At the DFT-PBEsol level, GeO2 [Pna21] (+1% uniaxial strain along [100]) shows a volume of 16 Å³/atom. In the lab, unstrained GeO2 (P42/mnm) shows a volume of 9.23 Å³/atom (diffraction).
At the DFT (LDA) level, Tl2GaAl2N5 [I-4m2, No. 119] (remark: doubtful: the gap is so narrow that the bands may be crossed or inverted) shows a calculated smallest direct gap of 0.017 eV.